{"formula": "Au5HI4", "sg": "No. 139", "xc": "rVV10", "volume [Å³ per atom]": 32}
{"formula": "MnCoP", "sg": "No. 62", "case": "(001) biaxial strain, ε = -0.75%", "xc": "DFT-PBE", "longest distance from P to its first shell of neighbours [Å]": 2.507, "strain normal to the (001) plane [%]": 0.531}
{"formula": "LiSbSe2", "sg": "No. 70", "xc": "PET-OMat-S (machine-learned potential)", "volume [Å³ per atom]": 23}
{"formula": "Ta2Nb4C3", "sg": "No. 164", "case": "+1.5% [1-100] uniaxial strain", "xc": "DFT-PBE", "lattice constant a [Å]": 3.162, "lattice constant c [Å]": 14.90, "density [g/cm³]": 10.00, "mean distance to the nearest neighbour [Å]": 2.194, "shortest distance from Ta to its first shell of neighbours [Å]": 2.192, "longest distance from Ta to its first shell of neighbours [Å]": 2.211}
{"formula": "Ga5AlN6", "sg": "No. 8", "case": "(001) biaxial strain, ε = -1.5%", "xc": "DFT-PBE", "volume [Å³ per atom]": 11}
{"formula": "Na2PtO6", "sg": "R-3", "xc": "DFT-PBEsol", "remark": "doubtful", "mean electron effective mass [electron masses]": 0.91}
{"formula": "Mg3ZnS4", "sg": "Cmmm", "case": "at 6 GPa", "xc": "DFT-PBEsol", "density [g/cm³]": 3.472, "mean distance to the nearest neighbour [Å]": 2.503, "shortest distance from Zn to another atom [Å]": 2.485}
{"formula": "PbSO3", "sg": "P21/m", "case": "+1.5% biaxial strain in the (010) plane", "xc": "DFT-PBEsol", "calculated band gap [eV]": 3.2}
{"formula": "LuSc2N3", "sg": "P-3m1", "xc": "PET-OMat-S (machine-learned potential)", "shear modulus (Hill average) [GPa]": 142.9, "Young's modulus (Hill average) [GPa]": 341.1, "elastic constant C11 [GPa]": 376.7, "elastic constant C12 [GPa]": 94.24, "elastic constant C13 [GPa]": 85.45, "elastic constant C33 [GPa]": 386.4}
{"formula": "ordered Hf0.75Zr0.25O2", "sg": "No. 115", "case": "(001) biaxial strain, ε = -1.2%", "xc": "GW (G0W0@PBE)", "calculated smallest direct gap [eV]": 6.107}
{"formula": "Ti2TaAl3", "sg": "No. 47", "case": "(100) biaxial strain, ε = +3%", "xc": "EAM (force field)", "remark": "doubtful: it relaxed to a cell whose proportions differ from the given one's by over 8%", "energy relative to the unstrained cell [meV/atom]": 15.16, "mean in-plane stress, positive in tension [GPa]": 4.302}
{"formula": "CsCl-type RuSi", "case": "(001) biaxial strain, ε = -2%", "xc": "optB88-vdW", "volume [Å³ per atom]": 13}
{"formula": "MnPtNi6", "sg": "No. 225", "case": "+1.5% [001] uniaxial strain", "xc": "DFT-PBEsol", "remark": "doubtful", "spin polarisation near the Fermi level [%]": -47.28}
{"formula": "TiS2", "sg": "No. 164", "xc": "LDA (VWN)", "density of states within about 0.2 eV of the Fermi level [states/eV per atom]": 0.207, "mean Fermi velocity [10⁵ m/s]": 3.563}
{"formula": "BiSb3S2Te4", "sg": "R3m", "case": "-1.2% biaxial strain in the (001) plane", "xc": "PBE+D3(BJ)", "volume [Å³ per atom]": 29}
{"formula": "CuSn4", "sg": "No. 68", "case": "(010) biaxial strain, ε = -3%", "xc": "DFT-PBE", "lattice constant a [Å]": 6.217, "lattice constant b [Å]": 12.39, "lattice constant c [Å]": 6.204, "density [g/cm³]": 7.481, "mean distance to the nearest neighbour [Å]": 2.782, "shortest distance from Sn to its first shell of neighbours [Å]": 2.782}
{"formula": "ordered Zr0.5Hf0.5O2", "sg": "No. 166", "case": "in the unit cell of ZrTiO4", "xc": "DFT-PBEsol", "mean distance to the nearest neighbour [Å]": 2.114, "mean distance from the Hf site to its 8 nearest neighbours [Å]": 2.131}
{"formula": "Sr2NCl", "sg": "No. 166", "case": "(0001) biaxial strain, ε = +2%", "xc": "DFT-PBEsol", "lowest optical phonon at the zone centre (negative if imaginary) [cm⁻¹]": 104.7, "mean electronic relative permittivity": 4.820, "long-wavelength refractive index (mean over directions)": 2.195}
{"formula": "Ta4BC", "sg": "No. 124", "xc": "revPBE", "remark": "doubtful: it includes the strain energy of another functional's geometry", "energy relative to the I422 order [meV/atom]": -14.22}
{"formula": "Rb3CuO2", "sg": "No. 167", "xc": "HSEsol", "calculated smallest direct gap [eV]": 2.908}
{"formula": "rock-salt TiN", "sg": "No. 225", "experimental value": "bulk modulus = 318 GPa (rock-salt)", "xc": "DFT-PBEsol", "bulk modulus [GPa]": 302}
{"formula": "ZnSiN2", "sg": "No. 156", "case": "-0.8% [1-100] uniaxial strain", "xc": "PET-OMAD-S (machine-learned potential)", "lowest optical phonon at the zone centre (negative if imaginary) [cm⁻¹]": 160.1}
{"formula": "In2Ga2SSe3", "sg": "P3m1", "xc": "SCAN", "remark": "doubtful: it includes the strain energy of another functional's geometry", "formation energy [eV per atom]": -0.6}
{"formula": "InSbSe3", "sg": "No. 160", "experimental value": "InSbSe3 (Pnma): band gap = 0.92 eV (optical measurement)", "xc": "HSEsol", "calculated band gap [eV]": 0.8}